Simulation summary

According to RPBE, ScAlO3 (space group R3c) (remark: without LO-TO splitting) has a highest zone-center phonon frequency of 673 cm⁻¹.
According to DFT-PBEsol, cubic Ni$_{2}$Si (space group Fm$\bar{3}$m, No. 225) (remark: without LO-TO splitting) has a highest zone-center phonon frequency of 406 cm⁻¹.
At the EAM (force field) level, alpha-Zr (space group P63/mmc) (+1.5% biaxial strain in the (10-10) plane) (remark: without LO-TO splitting) shows a highest zone-center phonon frequency of 181 cm⁻¹.
According to DFT-PBE, zinc-blende ZnS (under biaxial strain of +1.5% in the (001) plane) (remark: without LO-TO splitting) has a highest zone-center phonon frequency of 258 cm⁻¹. Measurements on unstrained ZnS (F-43m) find a highest zone-centre phonon of 277 cm⁻¹ (Raman scattering at room temperature).
According to MACE-MPA-0 (machine-learned potential), K2TaNbO6 (space group Fm-3m) (remark: without LO-TO splitting) has a highest zone-center phonon frequency of 863 cm⁻¹.
At the SevenNet-0 (machine-learned potential) level, Al3BSb2As2 (space group Pmm2) (remark: without LO-TO splitting) shows a highest zone-center phonon frequency of 570 cm⁻¹.
According to WC, an isolated sheet of GaS (+1.2% in-plane biaxial strain) (remark: without LO-TO splitting) has a highest zone-center phonon frequency of 357 cm⁻¹.
At the DFT (LDA) level, tetragonal Sb$_{2}$AlAs$_{3}$ (space group I$\bar{4}$m2, No. 119) (remark: without LO-TO splitting) shows a highest zone-center phonon frequency of 348 cm⁻¹.
At the r²SCAN+D3(BJ)-ATM level, trigonal H$_{2}$CdO$_{2}$ (space group P$\bar{3}$m1, No. 164) ([0001] axis strained uniaxially by -0.5%) (remark: without LO-TO splitting) shows a highest zone-center phonon frequency of 3778 cm⁻¹. Experimentally, unstrained H2CdO2 (P-3m1) has a highest zone-centre phonon of 3607 cm⁻¹ (powder, infrared absorption).
According to DFT-PBEsol, rhombohedral MgZnO$_{2}$ (space group R$\bar{3}$m, No. 166) ([1$\bar{1}$00] axis strained uniaxially by -1%) (remark: without LO-TO splitting) has a highest zone-center phonon frequency of 538 cm⁻¹.
At the PET-OMat-S (machine-learned potential) level, rhombohedral Ca$_{3}$Mg$_{3}$Gd$_{2}$ (space group R$\bar{3}$m, No. 166) (remark: without LO-TO splitting) shows a highest zone-center phonon frequency of 226 cm⁻¹.
At the DFT-PBE level, Sn3SSe2 (space group P-3m1) (on the lattice of Pb3SSe2) (remark: without LO-TO splitting) shows a highest zone-center phonon frequency of 174 cm⁻¹.